{"formula": "Rb3Mg2FeF9", "sg": "P6_3/mmc", "xc": "PBE+U", "lattice parameter along the a axis [Å]": 6.023, "c-axis length [Å]": 14.43}
{"formula": "HfTa2NbC4", "sg": "Cm", "case": "(001)-plane biaxial strain: -1.5%", "xc": "r2SCAN+rVV10", "density of electronic states g(E) within roughly 0.2 eV on either side of the Fermi level [states/eV per atom]": 0.291}
{"formula": "ordered Mg0.75Zn0.25O", "sg": "Imm2", "case": "+1% axial strain in the [100] direction", "xc": "PBE", "distance from magnesium to the furthest atom in its first coordination sphere [Å]": 2.150, "avg. transverse strain εT [%]": -0.387}
{"formula": "GaAlNAs", "sg": "R3m", "xc": "PBEsol", "V/N [Å3/atom]": 16.5}
{"formula": "BN", "case": "nanosheet", "xc": "PBEsol", "minimum optical phonon frequency ω_min at the Γ point (imaginary modes negative) [1/cm]": 801.5}
{"formula": "CdHgSeTe", "sg": "P3m1", "xc": "PBEsol", "ΔHf [eV/atom]": -0.31}
{"formula": "GeSi2O6", "sg": "C222", "xc": "PBE", "theoretical band gap Eg [eV]": 4.58}
{"formula": "α-CsPbI3", "sg": "Pm-3m", "xc": "PBE+D3(BJ)", "Voigt–Reuss–Hill shear modulus [GPa]": 8.08, "Hill-averaged Young's modulus [GPa]": 21.02, "single-crystal elastic constant C11 [GPa]": 42.55, "single-crystal elastic constant C12 [GPa]": 5.04, "single-crystal elastic constant C44 [GPa]": 4.23}
{"formula": "Cr3BC2", "sg": "P63mc", "xc": "PBE", "magnetic moment [μB/atom]": 0.00}
{"formula": "wurtzite ZnO", "sg": "P6_3mc", "case": "+2.4% axial strain in the [0001] direction", "xc": "Tersoff (force field)", "remark": "without LO-TO splitting", "highest-frequency Γ mode without LO–TO splitting [1/cm]": 654, "observed": "unstrained ZnO (P63mc): highest zone-centre phonon 551.7 cm⁻¹ (single crystal, 10 K, inelastic neutron scattering)"}
{"formula": "ordered Mg0.75Zn0.25Se", "sg": "P-6m2", "xc": "PBEsol", "minimum optical phonon frequency ω_min at the Γ point (imaginary modes negative) [1/cm]": -45.51}
{"formula": "Na2PbGeS4", "sg": "C2/m", "xc": "PBE", "density of electronic states g(E) within roughly 0.2 eV on either side of the Fermi level [states/eV per atom]": 0.212}
{"formula": "Cs2HgGeCl6", "sg": "Amm2", "case": "+1.5% axial strain in the [001] direction", "xc": "PET-OMAD-S (machine-learned potential)", "E_strained − E_unstrained [meV/atom]": 0.463, "stress along the uniaxial loading direction (positive for tension) [GPa]": 0.323}
{"formula": "cubic CsPbF3", "sg": "Pm-3m", "xc": "PBEsol", "V/N [Å3/atom]": 22.2, "observed": "volume 22.12 Å³/atom (diffraction)"}
{"formula": "ordered Ge0.5Si0.5O2", "sg": "F-43m", "xc": "PBE", "V/N [Å3/atom]": 19.6}
{"formula": "VNbSe4", "sg": "Cmmm", "case": "(001)-plane biaxial strain: -2%", "xc": "LDA", "magnetic moment [μB/atom]": 0.00}
{"formula": "NaMgBi", "sg": "P4/nmm", "xc": "r2SCAN", "average electron effective mass [m0]": 0.07}
{"formula": "AsAlNSb", "sg": "R3m", "xc": "PET-MAD-S 1.6 (machine-learned potential)", "V/N [Å3/atom]": 20.6}
{"formula": "ScRuNi2O6", "sg": "R3", "xc": "PBEsol", "remark": "not the ground state", "magnetic moment [μB/atom]": 0.27}
{"formula": "Hf3Ta2Se8Te2", "sg": "P3m1", "case": "under 0.5 GPa pressure", "xc": "r2SCAN+D3(BJ)", "volumetric change [%]": -1.534}
{"formula": "CdSnN2", "sg": "P3m1", "case": "under 3 GPa pressure", "xc": "PET-MAD-S 1.6 (machine-learned potential)", "V/N [Å3/atom]": 15.4}
{"formula": "Ga2InB3N6", "sg": "R3", "case": "under 3 GPa pressure", "xc": "rev-vdW-DF2", "lattice parameter along the a axis [Å]": 5.000, "c-axis length [Å]": 18.34, "density [g/cc]": 4.652, "average nearest-neighbor distance ⟨dNN⟩ [Å]": 1.577}
{"formula": "Ga3Te2Se", "case": "nanosheet, isotropic in-plane strain of +4.5%", "xc": "r2SCAN+rVV10", "remark": "doubtful", "E_vac − E_CBM [eV]": 4.25}
{"formula": "monoclinic BaBiO3", "sg": "C2/m", "case": "-0.5% axial strain in the [010] direction", "xc": "r2SCAN", "E_strained − E_unstrained [meV/atom]": 0.193, "stress along the uniaxial loading direction (positive for tension) [GPa]": -0.737}
{"formula": "ordered CsCl0.2Br0.8", "sg": "I4/m", "case": "[100]–[001] shear strain: +1.5%", "xc": "PBEsol", "average nearest-neighbor distance ⟨dNN⟩ [Å]": 3.516, "minimum distance from Cs to its nearest neighbors [Å]": 3.475, "distance from cesium to the furthest atom in its first coordination sphere [Å]": 3.624}
{"formula": "NbTa2ReTe8", "sg": "P3m1", "xc": "rev-vdW-DF2", "density [g/cc]": 8.691, "average nearest-neighbor distance ⟨dNN⟩ [Å]": 2.778, "lattice parameter along the a axis [Å]": 3.666, "average of the 3 shortest interatomic distances from the Te site [Å]": 2.778}
{"formula": "fluorite-type CoSi2", "sg": "Fm-3m", "case": "+1.2% axial strain in the [111] direction", "xc": "CHGNet 0.3.0 (machine-learned potential)", "E_strained − E_unstrained [meV/atom]": 0.483, "stress along the uniaxial loading direction (positive for tension) [GPa]": 1.207}
{"formula": "VS2", "sg": "Pa-3", "case": "+2% biaxial strain in the (001) plane", "xc": "PBE", "magnetic moment [μB/atom]": 0.48}
{"formula": "TiCoCu2Al2", "sg": "Amm2", "xc": "PBE", "ΔHf [eV/atom]": -0.27}
{"formula": "ordered Si0.5Ge0.5", "sg": "R-3m", "case": "(10-10)-plane biaxial strain: +2%", "xc": "HSE06", "theoretical band gap Eg [eV]": 0.75, "observed": "Si0.5Ge0.5 (alloy, amorphous): optical gap 1.43 eV (film, hydrogenated a-Si,Ge:H, about 50 at.% Ge, magnetron sputtered, Tauc plot)"}
{"formula": "Hf2ZrNbSe8", "sg": "P-3m1", "xc": "PBE+D3(BJ)", "density [g/cc]": 6.974, "average nearest-neighbor distance ⟨dNN⟩ [Å]": 2.654, "lattice parameter along the a axis [Å]": 3.650, "c-axis length [Å]": 24.21, "average of the 3 shortest interatomic distances from the Se site [Å]": 2.654}
{"formula": "In2GaAl3N6", "sg": "Cm", "case": "+2.4% axial strain in the [100] direction", "xc": "HSE06@PBE", "theoretical band gap Eg [eV]": 2.55}